DFT results

| formula | symmetry | system | method | remark | formation energy [eV/atom] | lab value |
|---|---|---|---|---|---|---|
| monoclinic SrTeF₆ | C2/m, no. 12 | - | PET-MAD-S 1.6 (machine-learned potential) | - | -2.90 | - |
| rhombohedral VSn₂S₆ | R-3, no. 148 | - | HSE06+D3(BJ) | doubtful: it includes the strain energy of another functional's geometry | -0.63 | - |
| monoclinic TaSn₄S₅Se₅ | Cm, no. 8 | - | HSE06+D3(BJ) | doubtful: it includes the strain energy of another functional's geometry | -0.59 | - |
| Ba3MoO6 | C2/m | - | r2SCAN+D3(BJ) | - | -2.83 | - |
| hexagonal Gd₂O₂S | - | - | r²SCAN | - | -3.43 | formation enthalpy -1744 kJ/mol (powder, average of compiled experimental values) |
| monoclinic Zr₃SiGe₂ | C2/c, no. 15 | - | LDA | doubtful: it includes the strain energy of another functional's geometry | -0.94 | - |
| tetragonal In₈Se | I4/mmm, no. 139 | - | vdW-DF3-opt2 | doubtful: it includes the strain energy of another functional's geometry | -0.06 | - |
| Ge2Sb4STe7 | Pm | sheet, 1 layer | rVV10 | - | -0.06 | - |
| tetragonal Mg₂SnSiN₄ | I-42m, no. 121 | - | r²SCAN | - | -0.86 | - |
| trigonal Pt₂Al₃ | P-3m1, no. 164 | - | r²SCAN | - | -1.10 | formation enthalpy -475 kJ/mol (quoted from the de Boer and Pretorius compilations) |
| SrCaAu3Ag | C2 | - | PET-OMat-S (machine-learned potential) | - | -0.63 | - |
| rhombohedral La₂Pd₆Al | R-3m, no. 166 | - | MACE-MPA-0 (machine-learned potential) | - | -0.88 | - |
| orthorhombic Sc₃P₂ | Pnma, no. 62 | - | SevenNet-0 (machine-learned potential) | - | -1.32 | - |
| hexagonal La₆IrTe₂ | P-62m, no. 189 | - | vdW-DF2 | - | -0.88 | - |
| K3NbSe2Te2 | Fmm2 | - | GGA-PBEsol | - | -0.90 | - |
| orthorhombic Zr₂TiIr₂RhIn₃ | Amm2, no. 38 | - | HSE06 | - | -0.77 | - |
| monoclinic Pd₈SnSb₂ | C2/m, no. 12 | - | GGA-PBEsol | - | -0.46 | - |
| monoclinic Bi₂In₂Sb₂Te₉ | C2/m, no. 12 | - | rVV10 | - | -0.19 | - |
| Ga2Al3Sb4P | Cm | - | PBEsol+D3(BJ) | doubtful: it includes the strain energy of another functional's geometry | -0.10 | - |
| LaCoAl | Pbcm | - | HSE06 | doubtful: it includes the strain energy of another functional's geometry | -0.15 | - |
| trigonal BiSb₃Si₆S₁₈ | P3, no. 143 | - | PET-MAD-S 1.6 (machine-learned potential) | - | -0.52 | - |
| orthorhombic CaAuZn₂ | Cmcm, no. 63 | - | GGA-PBEsol | - | -0.45 | - |
| monoclinic TaNbP₂ | Pc, no. 7 | - | GGA-PBEsol | - | -1.07 | - |
| orthorhombic Hf₂ZrPt₃Al₃ | Amm2, no. 38 | - | rev-vdW-DF2 | doubtful: it includes the strain energy of another functional's geometry | -1.07 | - |
| hexagonal CoCu₂ | P-6m2, no. 187 | - | PET-OMat-S (machine-learned potential) | - | 0.11 | - |
| monoclinic AsP₅ | Cm, no. 8 | 2D slab, 1 layer | LDA | doubtful: it includes the strain energy of another functional's geometry | 0.14 | - |
| tetragonal Rb₂TeBr₄I₂ | I4/m, no. 87 | - | r2SCAN+rVV10 | - | -1.31 | - |
| CuCrO4 | Cmcm | - | BEEF-vdW | doubtful: it includes the strain energy of another functional's geometry | -1.32 | - |
| hexagonal Hf₆Si₂P | P-62m, no. 189 | - | SOGGA | doubtful: it includes the strain energy of another functional's geometry | -0.90 | - |
| monoclinic Y₆ZnSe₅ | C2/m, no. 12 | - | vdW-DF2 | doubtful: it includes the strain energy of another functional's geometry | -1.53 | - |
| Hg4ZnSe2Te3 | R3m | - | MS1 | doubtful: it includes the strain energy of another functional's geometry | -0.26 | - |
| monoclinic Ag₂HgSnS₂Se₂ | C2, no. 5 | - | TPSS | doubtful: it includes the strain energy of another functional's geometry | -0.18 | - |